Calculated properties

At the HSE06 level, In5PAs4 in I-4m2 (biaxially strained by +3% in the (001) plane) (remark: doubtful: the step to a band edge, which was taken from another method's bands, may not hold here) shows a calculated bandgap of 0.00 eV.
According to r2SCAN+rVV10, a two-dimensional structure of Mo3Se5S (isotropic in-plane strain of -0.75%) (remark: doubtful) has a VBM depth below vacuum of 5.72 eV.
At the SCAN level, Co2AgAl in P-6m2 shows a net magnetic moment μ of 0.76 Bohr magnetons per atom.
At the PBE level, L12 Ni3Ga (remark: without LO-TO splitting) shows an ω_max(Γ) of 269 cm-1.
At the PBEsol level, InGaSeTe in Cm (-1.5% biaxial strain in the (100) plane, other dimensions held) shows an average nearest-neighbour interatomic distance of 2.806 Å, a shortest Ga–neighbor distance in the first coordination shell of 2.744 Å and a longest Ga–neighbour distance in the first coordination sphere of 2.951 Å.
According to LDA, SnSiGe2 in P3m1 (+1.6% biaxial strain in the (0001) plane) has a volume per atom of 25.1 Å3/atom.
According to PBE, SiGe in Cm (biaxially strained by +2% in the (001) plane) has a calculated smallest valence-to-conduction band gap at the same k-point of 0.378 eV.
According to revPBE+D3, MgZnO2 in Pmn21 (uniaxial strain ∥ [010]: -1%) has an elastic strain energy of 0.378 meV per atom and a σ (uniaxial, tension positive) of -0.852 GPa.
According to PBEsol, Ce2HfO6 in Immm (+3% strain along the [100] axis, no transverse cell relaxation) (remark: doubtful) has an electron effective mass of 5.96 mₑ.
According to LDA, SbVSe4 in P-6m2 has a net magnetic moment μ of 0.15 Bohr magnetons per atom.
According to rev-vdW-DF2, orthorhombic germanium(II) sulfide in Pnma (uniaxial strain ∥ [010]: -2%) has an elastic strain energy of 1.374 meV per atom and a σ (uniaxial, tension positive) of -1.155 GPa.
According to r²SCAN, hafnium(IV) silicate in Fmmm (uniaxial strain ∥ [010]: -0.8%) has an a of 5.562 Å, a b of 13.37 Å, a cell length c of 15.04 Å, a density of 3.212 g/cc, an average nearest-neighbour interatomic distance of 1.716 Å and a shortest Hf–neighbor distance in the first coordination shell of 1.905 Å. In the lab, unstrained HfSiO4 (hafnon, zircon type, I41/amd) shows a density of 7 g/cm³.
At the rev-vdW-DF2 level, delta3-molybdenum mononitride (biaxially strained by -2% in the (0001) plane) shows a DOS near EF (about ±0.4 eV) of 0.426 states/eV per atom.
According to PBE, WRuCuAl in Pmmm (P = 2.5 GPa) has a calculated bandgap of 0.00 eV.
At the LDA level, lunar caustic in R3m shows a volume per atom of 11.1 Å3/atom. As measured, AgNO3 (Pbca) has a volume of 12.97 Å³/atom (diffraction).
According to PBE, CsRbCl2 in P4/mmm (biaxially strained by +2% in the (001) plane) has a volume per atom of 35.8 Å3/atom.